Compound  Symmetry  Method  Result  experimental value
Ca12Al14O33  I-4  BLYP  theoretical least direct gap 1.98 eV  Ca12Al14O33 (I-43d): optical gap 5.0 eV (approximate value, undoped insulating)
BaZnF$_{4}$  Cmc2$_{1}$, orthorhombic  PBE+D3  bulk modulus 58 GPa  -
K2Au2SnS4  P-1  DFT (r2SCAN)  formation energy -0.80 eV/atom  -
ZnCr$_{2}$O$_{4}$  Fd-3m, cubic  revPBE+D3  highest phonon at Γ with LO-TO splitting 665 cm⁻¹  -
A15 Cr$_{3}$Ga  -  DFT (PBE)  volume 12.1 Å³/atom  volume 12.58 Å³/atom (diffraction)
Ti$_{3}$O$_{5}$(OH)$_{2}$  C2/m, monoclinic  DFT (r2SCAN)  formation energy -2.69 eV/atom  -
MnP-type IrSi  Pnma  DFT (r2SCAN)  net magnetic moment 0.00 μB/atom  -
Ti$_{2}$SnC MAX phase  P6$_{3}$/mmc, hexagonal  r2SCAN+D3  isotropic shear modulus 106 GPa; isotropic Young's modulus 258 GPa; isotropic Poisson's ratio 0.219; elastic constant C11 291 GPa; elastic constant C12 88.5 GPa; elastic constant C13 81.1 GPa  shear modulus 83.9 GPa, Young's modulus 207.4 GPa, Poisson's ratio 0.24